orthorhombic ordered Hg$_{0.4}$Zn$_{0.6}$S (space group Imm2) was studied in HISS+SOC, where its calculated smallest direct gap equals 2.069 eV. Within N12-SX, rhombohedral LaTlSSe (space group R3m) is found to have a calculated band gap of 2.66 eV. Within DFT (r2SCAN), neutral v$_{\mathrm{Sn}}$ in trigonal La$_3$PdSn$_3$Ge$_2$ (space group P31m) (27-atom cell, from the pure elements) is found to have a defect formation energy of 0.63 eV. Within PET-OMAD-S (machine-learned potential), Mg$_{\mathrm{In}}$ (next to 1 Al, 5 In and 8 Pd) in tetragonal ordered PdIn$_{0.75}$Al$_{0.25}$ (space group P4/mmm) (1 in 12) is found to have a substitution energy of -0.68 eV. Within hybrid DFT (HSE06), a (10$\bar{1}$0)-oriented film of La$_3$In$_2$Ge (about 9 Å thick (on the ordered crystal's own axes), with Mg for the outermost In) (remark: doubtful: the run may have ended in a false, metastable or unconverged electronic or spin state) is found to have a work function of 3.17 eV. CsCl-type TaRu was studied in SevenNet-0 (machine-learned potential), where its volume equals 16.1 Å³/atom. In the lab, TaRu (Pm-3m) shows a volume of 16.19 Å³/atom (diffraction). Sn$_{\mathrm{In}}$ (next to 3 P and 1 Sb) in trigonal In$_3$GaP$_2$Sb$_2$ (space group P3m1) (16.7% Sn) was studied in PBE0 (remark: doubtful), where its net spin moment of the cell equals 0.375 μB and its largest spin moment on one atom equals 0.110 μB. Within DFT (r2SCAN), neutral Sb$_{\mathrm{Tl}}$ (site 1 of 2) in triclinic TlSbSe$_2$ (space group P1) (32-atom cell, from the pure elements) (remark: doubtful: it includes the strain energy of another functional's geometry) is found to have a defect formation energy of 1.85 eV. Within DFT (r2SCAN), tetragonal Au$_2$InAlTe$_4$ (space group I$\bar{4}$2m) is found to have a bulk modulus of 52 GPa. Within DFT (LDA), orthorhombic Ca$_2$Co$_2$BC (space group Imma) (remark: doubtful: it includes the strain energy of another functional's geometry) is found to have an energy of mixing from CaCoC and CaCoB in the P4/nmm structure of 3.352 meV/atom. Within DFT (r2SCAN), orthorhombic CdIrAlSn (space group Cmc2$_1$) is found to have a mean distance from Al to its 12 nearest neighbours of 3.005 Å. The (110) surface plane of orthorhombic CsVSe$_3$ (space group C222$_1$) (6.5 Å film) was studied in DFT (r2SCAN), where its work function equals 3.93 eV. orthorhombic LaY$_3$Sb$_3$Bi (space group Immm) was studied in hybrid DFT (HSE06) (remark: doubtful: the average over energy may be far from the value at the Fermi level itself, and can even change the other way), where its density of states within about 0.4 eV of the Fermi level equals 0.093 states/eV per atom. A neutral O interstitial in Ba3Ca3As2P4 (space group P-62m) (36-atom cell, from the pure elements) was studied in hybrid DFT (HSE06) (remark: doubtful: it includes the strain energy of another functional's geometry), where its defect formation energy equals -3.37 eV. The (100) surface plane of orthorhombic In$_3$Ga$_2$AsSb$_4$ (space group Imm2) (4.4 Å film) was studied in hybrid DFT (HSE06) (remark: doubtful: it includes the strain energy of another functional's geometry), where its surface energy equals 0.38 J/m2. Within HISS, LaY3Po4 (space group Pm-3m) (remark: doubtful: the cell and its end members may not have kept one structure) is found to have an energy of mixing from LaPo and YPo in the Fm-3m structure of 24.09 meV/atom.